First-principles data

| Formula | Symmetry | Case | Theory | Atomic volume [A^3/atom] | experiment |
|---|---|---|---|---|---|
| Al2TeSe2 | Cc | - | r2SCAN+rVV10 | 26.9 | - |
| Pb7SnTe8 | Fm-3m | - | r2SCAN+rVV10 | 33.9 | - |
| lithium iridate | P-1 | - | r²SCAN | 8.9 | - |
| LiTiTa3N5 | C2/m | - | r²SCAN | 10.0 | - |
| Zn3SeS2 | Imm2 | - | r²SCAN | 20.6 | - |
| TlTaO3 | Pm-3m | - | r²SCAN | 13.2 | - |
| Cs3Ta2As4O12Cl | R-3 | - | r²SCAN | 20.0 | - |
| potassium molybdate | C2/m | - | r²SCAN | 18.1 | volume 18.21 Å³/atom (diffraction) |
| AgInGa14O24 | P1 | - | r2SCANh | 10.8 | - |
| LiZn2BS4 | Pna21 | - | HSE | 17.3 | - |
| chalcopyrite CuInSe2 | I-42d | - | r²SCAN | 24.6 | volume 24.24 Å³/atom (diffraction) |
| Zn11BeTe2Se10 | P3m1 | - | r²SCAN | 23.2 | - |
| CsTi2TaS6 | P-62m | - | r²SCAN | 26.4 | - |
| Li2Mg2Hg3Al2S9 | Cm | - | r2SCAN+rVV10 | 22.0 | - |
| Nb12Si11B | Amm2 | - | r²SCAN | 15.0 | - |
| ordered Sn0.2Si0.8 | I41/a | - | r2SCAN+rVV10 | 22.5 | - |
| Rb3ThSbO6 | R-3c | - | r²SCAN | 19.3 | - |
| ZrFeSi2 | Pbam | - | r²SCAN | 14.5 | - |
| Sc6WN8 | Fm-3m | - | LDA | 11.3 | - |
| zirconium(IV) nitride | C2/m | spin-restricted | r²SCAN | 14.7 | Zr3N4 (I-43d): volume 10.94 Å³/atom (diffraction) |
| Li4InGa3O8 | P4332 | - | r2SCAN+rVV10 | 9.2 | - |
| BaHfTe3 | Pnma | - | r²SCAN | 34.0 | - |
| Heusler Co2TaGa | - | - | r²SCAN | 12.9 | volume 12.99 Å³/atom (diffraction) |
| NaScTi2Se2S4 | C2/m | - | r2SCAN+rVV10 | 22.6 | - |